formula, symmetry, case, functional, calculated E_gap [eV], expt.
orthorhombic AlBN₂, "Amm2, No. 38", at 1.5 gigapascals, HSE06 hybrid DFT, 3.8, -
BaPt5, P6/mmm, "+1% biaxial strain in the (11-20) plane, other dimensions held", AM05, 0.0, -
monoclinic MgSnO₂, "Pm, No. 6", constrained to the MgZnO₂ lattice, DFT (PBE), 0.0, -
rhombohedral Li₈GeO₆, "R3̄, No. 148", -, DFT (PBEsol), 4.2, -
β-GaN, -, -1.2% biaxial strain parallel to (110), GW (G₀W₀@PBE), 3.0, "unstrained GaN (zincblende, F-43m): band gap = 3.3 eV (0 K)"
LiPt2CuO6, R32, -, DFT (PBE), 0.0, -
cuprite Cu₂O, -, -, HSE06+D3(BJ), 2.0, band gap = 2.1 eV (cuprite)
CdZnSSe, Pmm2, at 1 GPa, GW (G₀W₀@PBE), 1.9, "Cd0.5Zn0.5S0.5Se0.5 (wurtzite, P63mc): band gap = 2.45 eV (film, 300 K, optical transmission)"